## indium bismuthide [P4/nmm]
HSEsol results
volume: 29 Å^3/atom
measured: volume = 29.88 Å³/atom (diffraction)

## BaSrCdAs2 [Cmc2_1]
HSE results
calculated band gap: 1.2 eV